Calculated properties

With r²SCAN, we obtain for TiVN2 (space group R-3m, no. 166) a cell volume per atom of 9 Å3/atom.

With GGA-PBEsol, we obtain for Ni6AlTe2 (space group I4mm, no. 107) (uniaxially strained by +3% along [001]) a cell volume per atom of 14 Å3/atom.

Calculations on Bi2SSe2 (space group R3m, no. 160) with DFT-LDA yield a cell volume per atom of 26 Å3/atom.

With GFN1-xTB (tight binding), we obtain for TiPt2SSe5 (space group P3m1, no. 156) (+1% equibiaxial strain in (0001)) (remark: doubtful: it relaxed to a cell whose proportions differ from the given one's by over 8%) a cell volume per atom of 18 Å3/atom.

Calculations on PdB2SiO6 (space group R-3, no. 148) with GGA-PBEsol yield a cell volume per atom of 9 Å3/atom.

Calculations on PdCoNi6 (space group Pmm2, no. 25) with GGA-PBEsol yield a cell volume per atom of 11 Å3/atom.

Calculations on YTaN2O (space group Pmc21) (at 5 GPa) with MACE-MPA-0 (machine-learned potential) (remark: doubtful: it relaxed to a cell whose proportions differ from the given one's by over 8%) yield a cell volume per atom of 13 Å3/atom.

Calculations on CuNbO3 (space group R-3, no. 148) with MACE-MPA-0 (machine-learned potential) yield a cell volume per atom of 12 Å3/atom. When CuNbO3 (C2/m) is measured, the volume is 13.54 Å³/atom (diffraction).

With MACE-MPA-0 (machine-learned potential), we obtain for W2B (space group I4/mcm, no. 140) (uniaxially strained by -2.25% along [001]) a cell volume per atom of 12 Å3/atom. Experiment gives unstrained W2B (I4/mcm) a volume of 12.26 Å³/atom (diffraction).

With PET-OMat-S (machine-learned potential), we obtain for Fe6IrAl (space group R-3m, no. 166) a cell volume per atom of 12 Å3/atom.

With PET-OMat-S (machine-learned potential), we obtain for RuFeP2 (space group P21/m) (+0.5% biaxial strain in the (001) plane) a cell volume per atom of 13 Å3/atom.

With PET-OMAD-S (machine-learned potential), we obtain for body-centered cubic Sr (-1.5% equibiaxial strain in (111)) a cell volume per atom of 50 Å3/atom. In experiments on unstrained Sr (Fm-3m), the volume is 56.32 Å³/atom (diffraction).

Calculations on Cu3In2Bi (space group Amm2, no. 38) (pressure: 5 GPa) with r²SCAN yield a cell volume per atom of 18 Å3/atom.

Calculations on C4H5N3O2 (space group P1, no. 1) (pressure: 4 GPa) with rVV10 yield a cell volume per atom of 8 Å3/atom. When C4H5N3O2 (P1) at ambient pressure is measured, the volume is 9.69 Å³/atom (105 K, diffraction).

With MACE-MPA-0 (machine-learned potential), we obtain for ordered Mn3Si1.5Ge0.5 (space group R3m, no. 160) a cell volume per atom of 13 Å3/atom.

With r²SCAN, we obtain for hexagonal perovskite BaNiO3 (-1% equibiaxial strain in (0001)) a cell volume per atom of 13 Å3/atom. Experimentally, unstrained BaNiO3 (P63/mmc) has a volume of 13.20 Å³/atom (diffraction).

With HSE, we obtain for Ti3Sn (space group Cmcm) (at 4 GPa) a cell volume per atom of 17 Å3/atom.

With PET-MAD-S 1.6 (machine-learned potential), we obtain for Ag2ZnAl2S5 (space group Cm, no. 8) a cell volume per atom of 21 Å3/atom.

With SevenNet-0 (machine-learned potential), we obtain for Sc3Ga (space group Pm-3m, no. 221) a cell volume per atom of 21 Å3/atom.

Calculations on PbH4 (space group C2/c, no. 15) (pressure: 2 GPa) with rev-vdW-DF2 yield a cell volume per atom of 13 Å3/atom.

Calculations on MgNb2Pt9 (space group P4/mmm, no. 123) with HISS yield a cell volume per atom of 15 Å3/atom.

With MACE-MPA-0 (machine-learned potential), we obtain for LaCoZn3 (space group Pm-3m, no. 221) (pressure: 15 GPa) a cell volume per atom of 17 Å3/atom.

Calculations on Pt2Pd3Si4 (space group P3m1, no. 156) (pressure: 10 GPa) with HISS yield a cell volume per atom of 15 Å3/atom.

With r²SCAN, we obtain for LiEuBi (space group P6_3/mmc, no. 194) a cell volume per atom of 28 Å3/atom.